{"formula": "SrCu2SiTe4", "sg": "I-42m", "xc": "DD-r2SCANH with spin-orbit coupling", "calculated band gap [eV]": 0.76}
{"formula": "Th(CN2)2", "sg": "Fddd", "xc": "DFT (r2SCAN)", "calculated band gap [eV]": 3.44}
{"formula": "ordered W0.5Mo0.5Se2", "sg": "Pmma", "xc": "rev-vdW-DF2", "calculated band gap [eV]": 0.84, "experiment": "W0.5Mo0.5Se2 (monolayer, P63/mmc): optical gap = 1.65 eV (monolayer, 12 K, photoluminescence)"}
{"formula": "MgW6O12", "sg": "R-3", "xc": "r2SCANh", "calculated band gap [eV]": 2.17}
{"formula": "Y2Ti3O9", "sg": "P2_12_12_1", "xc": "DD-r2SCANH with spin-orbit coupling", "calculated band gap [eV]": 4.88}
{"formula": "wurtz-stannite Cu2CdSiSe4", "xc": "hybrid DFT (HSE06)", "calculated band gap [eV]": 1.57}
{"formula": "PtTiO4", "sg": "Cmmm", "xc": "r2SCANh", "calculated band gap [eV]": 0.98}
{"formula": "HfB2O5", "sg": "P3_1", "xc": "hybrid DFT (HSE06)", "calculated band gap [eV]": 6.18}
{"formula": "FeGa2N3", "sg": "Pmn2_1", "xc": "hybrid DFT (HSE06)", "calculated band gap [eV]": 2.73}
{"formula": "Ge2As2S7", "sg": "Fdd2", "xc": "hybrid DFT (HSE06)", "calculated band gap [eV]": 3.40}
{"formula": "ScOs2B", "sg": "Cmcm", "xc": "DFT (r2SCAN)", "calculated band gap [eV]": 0.00}
{"formula": "ordered GeTe0.75Se0.25", "sg": "R3m", "xc": "hybrid DFT (HSE06)", "calculated band gap [eV]": 0.48}
{"formula": "potassium hydride (KH)", "sg": "P6_3/mmc", "xc": "hybrid DFT (HSE06)", "calculated band gap [eV]": 4.30}
{"formula": "LaAg4Cd7", "sg": "I41/a", "xc": "DFT (PBEsol)", "calculated band gap [eV]": 0.00}
{"formula": "HfTa8Pt8AuAl9", "sg": "P31m", "xc": "hybrid DFT (HSE06)", "calculated band gap [eV]": 1.29}
{"formula": "ordered BeGe0.5Si0.5N2", "sg": "Pmn2_1", "xc": "hybrid DFT (HSE06)", "calculated band gap [eV]": 5.88}
{"formula": "lead metaniobate (PbNb2O6)", "sg": "Pbcn", "xc": "hybrid DFT (HSE06)", "calculated band gap [eV]": 4.25}
{"formula": "potassium cesium antimonide (CsK2Sb)", "sg": "Fm-3m", "xc": "an optimally tuned hybrid with spin-orbit coupling", "calculated band gap [eV]": 2.00, "experiment": "band gap = 1.0 eV (cubic, AlCu2Mn type, p-type)"}
{"formula": "ordered Sn0.5Si0.5", "sg": "F-43m", "xc": "hybrid DFT (HSE06)", "calculated band gap [eV]": 1.07}
{"formula": "Ag2HgSnTe3S", "sg": "Cm", "xc": "hybrid DFT (HSE06)", "calculated band gap [eV]": 0.55}
{"formula": "NaVCl6", "sg": "C2/c", "xc": "hybrid DFT (HSE06)", "calculated band gap [eV]": 1.80}
{"formula": "ordered AlTiTa0.5Nb0.5O6", "sg": "Cm", "xc": "DFT (r2SCAN)", "calculated band gap [eV]": 2.59}
{"formula": "InGaP2", "sg": "P3m1", "xc": "DFT (r2SCAN)", "calculated band gap [eV]": 1.03, "experiment": "InGaP2 (phase not stated): band gap = 1.8 eV"}
{"formula": "Na2ZnSnS4", "sg": "Pc", "xc": "hybrid DFT (HSE06)", "calculated band gap [eV]": 3.24, "experiment": "Na2ZnSnS4 (tetragonal, I-4): band gap = 3.1 eV"}